First-principles data

formula & space group & case & experiment & functional & remark & result \\
\hline
tetragonal Hg$_2$STe & P$\bar{4}$m2, #115 & - & - & PET-OMat-S (machine-learned potential) & - & mean atomic volume 31.8 Å³ per atom \\
tetragonal Sn$_5$ZnO$_6$ & P4mm, #99 & - & - & r2SCAN+D3(BJ) & - & m$_e$* 0.38 m0 \\
monoclinic MnMoS$_3$ & P2$_1$/m, #11 & - & - & LDA & not the ground state & net spin moment 0.34 μB/atom \\
trigonal Ti$_2$Ta$_3$Nb$_3$C$_4$ & P3m1, #156 & uniaxial [0001] strain of -1.5% & - & r²SCAN & - & E(ε) − E(0) 3.949 meV per atom; axial stress under uniaxial loading (tensile positive) -6.302 GPa \\
GaAl2As3 & P3m1 & +0.5% biaxial strain in the (0001) plane & - & r²SCAN & - & theoretical E$_g$ 1.51 eV \\
willemite-II Si3N4 & I-43d & at 12 GPa & - & WC & - & lowest optical phonon frequency at Γ (imaginary shown as negative) 267.3 cm-1 \\
rhombohedral MgFeO$_3$ & R$\bar{3}$, #148 & uniaxial [0001] strain of +2% & - & LDA & - & DOS near E$_F$ (about ±0.2 eV) 0.562 states/eV per atom; near-E$_F$ spin polarization -100 %; largest atomic spin magnetic moment 1.660 μ_B \\
monoclinic HfZrNb$_2$O$_8$ & Pm, #6 & - & - & RPBE & doubtful: it includes the strain energy of another functional's geometry & heat of formation -2.74 eV atom⁻¹ \\
rhombohedral CdHgTe$_2$ & R3m, #160 & - & - & GGA-PBEsol & - & mean atomic volume 34.2 Å³ per atom \\
Co3ZnSi5 & P3m1 & - & - & RPBE & - & DOS near E$_F$ (about ±0.2 eV) 0.485 states/eV per atom \\
manganese metagermanate ilmenite & - & at a pressure of 15 GPa & MnGeO3 (R-3) at ambient pressure: ordered moment = 4.6 μB (for Mn, 4.2 K, time-of-flight neutron powder diffraction) & LAK & - & hole eff. mass (directional harmonic avg.) 2.745 m0; largest atomic spin magnetic moment 4.483 μ_B \\
trigonal cesium antimony bromide & - & uniaxial [1$\bar{1}$00] strain of +2% & unstrained Cs3Sb2Br9 (trigonal layered halide perovskite, P-3m1): highest zone-centre phonon = 210.9 cm⁻¹ (powder, Raman scattering) & WC & without LO-TO splitting & highest phonon wavenumber at q = 0 (without LO–TO splitting) 211 cm-1 \\